1. HfV3O8 (P2/m): DFT-PBE net magnetic moment μ 0.25 μB/atom
2. BaCdSb2 (I4/mmm), -1.5% isotropic strain within the (001) plane: RPBE E_strain 3.511 meV atom⁻¹, average in-plane normal stress (+ tensile, − compressive) -1.217 GPa
3. NaBaHfBiO6 (F-43m): MACE-MPA-0 (machine-learned potential) enthalpy of formation -2.36 eV per atom
4. MnFe2CoNi8 (C2/m): SevenNet-0 (machine-learned potential) lowest zone-center optical phonon frequency (negative if imaginary) 103.5 cm-1
5. VAg3 (Pm-3m): LAK near-Fermi-level density of states (DOS, window half-width ≈ 0.2 eV) 0.374 states/eV per atom, average band velocity magnitude at EF 4.390 10⁵ m/s, spin polarisation of the electronic states near the Fermi level 2.70 %, largest on-site spin moment 2.806 μ_B
6. TiYAl2O6 (P4/mmm), at 20 GPa: DFT (LDA) near-Fermi-level density of states (DOS, window half-width ≈ 0.2 eV) 0.301 states/eV per atom, spin polarisation of the electronic states near the Fermi level 87.67 %, largest on-site spin moment 0.809 μ_B
7. Sn2STe, sheet: DFT-PBE lowest zone-center optical phonon frequency (negative if imaginary) -96.59 cm-1
8. Li7TaO6 (R3), +1.5% uniaxial deformation along [1-100], cell otherwise fixed: DFT-PBEsol (remark: doubtful) me* 2.34 m0
9. TaNb5N6 (C2/m), on the lattice of TaMo5N6: DFT (LDA) average nearest-neighbor distance 2.154 Å, average distance from the Nb site to its 6 nearest neighbors 2.162 Å
10. W3Mn3Pt2 (P-6m2), +3% isotropic strain within the (11-20) plane: DFT-PBE near-Fermi-level density of states (DOS, window half-width ≈ 0.2 eV) 0.974 states/eV per atom, E_strain 34.70 meV atom⁻¹, average in-plane normal stress (+ tensile, − compressive) 12.56 GPa
11. silver: revPBE near-Fermi-level density of states (DOS, window half-width ≈ 0.2 eV) 0.261 states/eV per atom, average band velocity magnitude at EF 14.28 10⁵ m/s
12. Nb4TiN5 (I4/mmm), +0.5% isotropic strain within the (100) plane: SevenNet-l3i5 (machine-learned potential) cell volume per atom 10.9 Å³/atom
13. indium antimonide (P4/mmm), relaxed from Cmmm: optB88-vdW cell volume per atom 29.3 Å³/atom [experiment: InSb (F-43m): volume 33.85 Å³/atom (diffraction)]
14. CdHgTe2 (P3m1), +2% isotropic strain within the (0001) plane: DFT-PBEsol E_strain 5.860 meV atom⁻¹, average in-plane normal stress (+ tensile, − compressive) 1.409 GPa
15. HfZrSnS6 (P3m1), -1% isotropic strain within the (0001) plane: PBE+D3(BJ) cell volume per atom 21.6 Å³/atom
16. Ga2PAs (Pmc21), +1.2% uniaxial strain along [010]: GFN1-xTB (tight binding) E_strain 0.933 meV atom⁻¹, uniaxial stress σ (positive in tension) 1.085 GPa
17. BaPbSn2S4 (C2/m), +0.5% isotropic strain within the (010) plane: DFT (LDA) calculated electronic band gap 0.76 eV
18. Ge2Si3C3Sn2 (R3m): SevenNet-0 (machine-learned potential) (remark: without LO-TO splitting) maximum zone-center phonon frequency (no LO-TO splitting) 816 cm-1
19. HgI (Fm-3m): DFT (LDA) (remark: doubtful: it includes the strain energy of another functional's geometry) energy difference ΔE with respect to the I4/mmm phase 140.9 meV atom⁻¹
20. TlBiTeSe (P4/mmm): SevenNet-l3i5 (machine-learned potential) enthalpy of formation -0.22 eV per atom
21. MgZnTe2 (P4/mmm): DFT-PBE near-Fermi-level density of states (DOS, window half-width ≈ 0.2 eV) 0.361 states/eV per atom, average band velocity magnitude at EF 3.875 10⁵ m/s, modulus of rigidity (Hill average) 21.11 GPa, isotropic Young's modulus in the Voigt–Reuss–Hill (VRH) scheme 55.36 GPa, C11 75.41 GPa, C12 40.78 GPa
22. Li2IrReO6 (R3), +1% isotropic strain within the (0001) plane: DFT-PBEsol out-of-plane strain ε⊥ for the (0001) orientation -1.131 %
23. TaHfCN (R3m): DFT (LDA) D_calc 14.48 g/cc, average nearest-neighbor distance 2.208 Å, a 3.147 Å, c 15.46 Å, average distance from the Hf site to its 6 nearest neighbors 2.245 Å
24. In3PAs2 (Pmm2), +1% isotropic strain within the (001) plane: DFT (r2SCAN) (remark: without LO-TO splitting) maximum zone-center phonon frequency (no LO-TO splitting) 318 cm-1
25. δ′-niobium nitride: DFT-PBEsol enthalpy of formation -1.23 eV per atom [experiment: NbN (phase not stated): formation enthalpy -56.2 kcal/mol (298 K)]
26. Al4Se3S, 2D sheet: DFT (r2SCAN) IP 6.11 eV
27. Hf4CN3 (Cmmm), -1% isotropic strain within the (001) plane: DFT-PBE cell volume per atom 11.8 Å³/atom
28. TiVO3 (R3c), -1.6% isotropic strain within the (11-20) plane: DFT-PBE (remark: doubtful) E_strain 0.941 meV atom⁻¹
29. CaMgTi2O6 (Imm2): DFT-PBEsol enthalpy of formation -3.11 eV per atom
30. Cu2InGaO4 (P-3m1): DFT-PBE calculated direct gap Eg,dir 0.857 eV
31. TaNbN2 (Imm2): PET-MAD-S 1.6 (machine-learned potential) modulus of rigidity (Hill average) 227.4 GPa, isotropic Young's modulus in the Voigt–Reuss–Hill (VRH) scheme 541.4 GPa, ν (Hill average) 0.190, vL (polycrystal) 7.177 km s⁻¹, shear sound speed (polycrystalline) 4.438 km s⁻¹, Debye temperature ΘD from the average sound velocity 658.1 K
32. InGaPAs (R3m): MACE-MPA-0 (machine-learned potential) cell volume per atom 25.2 Å³/atom